CuTiLaSi (space group Cmmm), spin polarization neglected by r²SCAN -> formation energy from the elements -0.48 eV per atom
Gd3RuO6 (space group Ia-3) by HSE -> computed band gap 2.08 eV
Ti5N4 (space group I4/m) by r²SCAN -> formation energy from the elements -1.81 eV per atom
Cr₂O₃ (space group P321) by r2SCAN+U -> compression modulus 228 GPa; vs experimental value: Cr2O3 (R-3c): bulk modulus 234 GPa
PdMn₂ (space group Cmmm) by r2SCAN, by a search for non-collinear orders -> total magnetic moment allowing for noncollinear order 0.00 μB per formula unit
Pd2MnGa (space group I4/mmm) by r²SCAN -> density ρ 9.64 g/cm^3, energy relative to competing phases 12 meV atom⁻¹, crystal binding energy relative to isolated atoms 4.16 eV per atom, Fermi-level density of states 0.41 per eV per atom
LiCuO2 (space group C2/m) by r2SCAN+U+rVV10 -> V/N 9.1 Å³ per atom
Cu₂Ge₂Te₃ (space group P3₂) by r2SCAN+rVV10 -> formation energy from the elements -0.07 eV per atom
MnGaSi (space group Pnma) by r²SCAN -> formation energy from the elements -0.04 eV per atom
FeCoBa₄N₄ (space group Cm) by r²SCAN (remark: the magnetic order is undecided) -> largest site-resolved magnetic moment 2.33 μ_B, magnetization 0.00 T, energy gain of the FM state over the most stable alternative spin configuration -183 meV per magnetic atom
Mn₂WTi₂C₂ (space group I4/mmm), double counting: fixed, bands: r2scan, kelvin: 600 by r2SCAN+DMFT at 600 K with a fixed double counting, paramagnetic -> paramagnetic DMFT band gap 0.0 eV, DFT+DMFT mass enhancement factor 1.38, γ per formula unit (DMFT) 20.6 mJ/(mol K²), largest dynamically screened local magnetic moment along a single axis in the paramagnetic phase (DMFT) 0.39 μ_B, largest DMFT instantaneous local moment m_inst along the spin quantisation axis 1.82 μ_B
Y₃S₅ (space group P6₃/mmc) by r2SCAN+rVV10 (remark: the magnetic order is undecided) -> largest site-resolved magnetic moment 0.19 μ_B, magnetization 0.05 T, absolute DOS spin polarization at EF 48 %, energy gain of the FM state over the most stable alternative spin configuration 0.0 meV per magnetic atom
RuGa₂O₆ (space group Pna2₁) by HSE -> net spin moment 0.00 μ_B/atom
Sc3Rh3SiS2 (space group P-62m) by r²SCAN -> net spin moment 0.00 μ_B/atom
In₈AgCr (space group P4mm) by r²SCAN -> density ρ 7.39 g/cm^3, crystal binding energy relative to isolated atoms 2.55 eV per atom, Fermi-level density of states 0.39 per eV per atom
ScSe₂ (space group C2/m) by HSE -> computed band gap 0.90 eV
Sc₂Cd₂Ba₃As₂O₅ (space group I4/mmm) by r²SCAN -> formation energy from the elements -2.51 eV per atom
IrRuO₃ (space group R32) by r²SCAN -> density ρ 10.58 g/cm^3, energy relative to competing phases 306 meV atom⁻¹, crystal binding energy relative to isolated atoms 5.09 eV per atom
Y3Co13B2 (space group P6/mmm) by r²SCAN -> formation energy from the elements -0.16 eV per atom
Ca₅CAs₂ (space group P2₁/c) by r²SCAN (remark: the magnetic order is undecided) -> largest site-resolved magnetic moment 0.11 μ_B, magnetization 0.00 T
HfZr8Os3B12 (space group Pmmm) by r²SCAN -> compression modulus 237 GPa
BaCu3NbO5 (space group P1), no spin by r²SCAN -> V/N 14.3 Å³ per atom
WSrBa₂O₆ (space group Fm3̄m) by r²SCAN -> compression modulus 116 GPa
SnZrS₄ (space group Imma) by r2SCAN+rVV10 -> net spin moment 0.00 μ_B/atom